Simulation summary

We ran PET-OMat-S (machine-learned potential) on ZrTa2N (P4/nmm) and found that its mean atomic volume is 15.5 Å3/atom. We ran MACE-MPA-0 (machine-learned potential) on BiNbO$_4$ (P2/c) and found that its mean atomic volume is 13.6 Å3/atom. When BiNbO4 (P-1) is measured, the volume is 13.55 Å³/atom (diffraction). We ran PBEsol on Co$_5$Pd (P-6m2) and found that its mean atomic volume is 11.2 Å3/atom. When ordered Cr$_3$Sn$_{0.5}$Ge$_{0.5}$ (P-6m2) (superlattice with 1/1 periodicity) is calculated with PET-OMat-S (machine-learned potential), the mean atomic volume is 13.3 Å3/atom. When Nb$_{10}$CuAg (Cmmm) (superlattice with 1/1 periodicity) is calculated with r²SCAN, the mean atomic volume is 17.4 Å3/atom. We ran PET-MAD-S 1.6 (machine-learned potential) on ordered V$_2$CSn$_{0.5}$Ge$_{0.5}$ (P-3m1) (superlattice with 2/2 periodicity) and found that its mean atomic volume is 12.5 Å3/atom. When AuRhO$_2$ (R-3m) is calculated with PBEsol, the mean atomic volume is 12.4 Å3/atom. We ran vdW-DF-C09 on CuPt-type PtAg and found that its mean atomic volume is 15.8 Å3/atom. We ran r²SCAN on Ti2Mo2GeSi (P4mm) and found that its mean atomic volume is 15.1 Å3/atom. We ran r²SCAN on LaPrS2Cl2 (P4mm) (1 + 1 superlattice) (remark: doubtful: the cell isn't fully relaxed) and found that its mean atomic volume is 23.3 Å3/atom. We ran EAM (force field) on Co$_2$PdNi$_3$ (P3m1) and found that its mean atomic volume is 11.8 Å3/atom. When Ti2Ni2SiGe (P21/m) (2 + 2 superlattice) is calculated with PBEsol, the mean atomic volume is 13.1 Å3/atom. We ran PET-OMat-S (machine-learned potential) on CoNiSi2 (Pmm2) (3 + 3 superlattice) and found that its mean atomic volume is 11.4 Å3/atom. When Ti2MoCo (P4/mmm) is calculated with MACE-MPA-0 (machine-learned potential), the mean atomic volume is 14.5 Å3/atom. When orthorhombic RuB$_2$ is calculated with MACE-MPA-0 (machine-learned potential), the mean atomic volume is 8.9 Å3/atom. As measured, RuB2 (Pmmn) has a volume of 8.97 Å³/atom (diffraction). When Ta$_4$W$_2$TiAl (P4/mmm) (superlattice with 2/2 periodicity) is calculated with EAM (force field) (remark: doubtful: it relaxed to a cell whose proportions differ from the given one's by over 8%), the mean atomic volume is 17.4 Å3/atom. When ordered Zr$_{0.5}$Ti$_{0.5}$GeO$_4$ (I-4m2) (superlattice with 1/1 periodicity) is calculated with r²SCAN, the mean atomic volume is 11.2 Å3/atom. We ran r²SCAN on Nb$_3$S (Pm-3n) and found that its mean atomic volume is 16.1 Å3/atom. When NbAs$_2$ (C2/m) is calculated with LAK, the mean atomic volume is 18.8 Å3/atom. Experiment gives it a volume of 18.01 Å³/atom (295 K, diffraction). We ran PBEsol on chalcopyrite ZnSiAs2 (I-42d) and found that its mean atomic volume is 21.4 Å3/atom. We ran SevenNet-l3i5 (machine-learned potential) on PtInSi (P4/nmm) and found that its mean atomic volume is 19.3 Å3/atom. We ran PBEsol on ZrTl$_6$ (Fm-3m) and found that its mean atomic volume is 27.2 Å3/atom. When ordered SrAl$_{0.5}$In$_{0.5}$Bi$_2$ (P4/mmm) (superlattice with 1/1 periodicity) is calculated with HISS+SOC, the mean atomic volume is 30.6 Å3/atom. When Mg$_2$PtCu$_3$ (R-3m) is calculated with PBEsol, the mean atomic volume is 14.5 Å3/atom.